[DFT (PBE)] tellurium(VI) oxide (TeO3) (P41): cell volume per atom = 17.6 Å³ per atom [measured: TeO3 (R-3c): volume = 11.35 Å³/atom (diffraction)]
[DD-r²SCANH with spin-orbit coupling] NiSe6Br2 (P-1): lowest direct band-to-band transition energy minus band gap in DD-r2SCANH = 0.00 eV
[r²SCAN+U] KNiMnOF5 (Imm2): E_f = -2.39 eV per atom
[r2SCAN meta-GGA] Ag6Cs12F19 (P-1): density ρ = 5.09 g/cc, decomposition energy (negative if stable) = 19 meV/atom, atomisation energy per atom = 3.43 eV per atom, D(EF) = 0.20 per eV per atom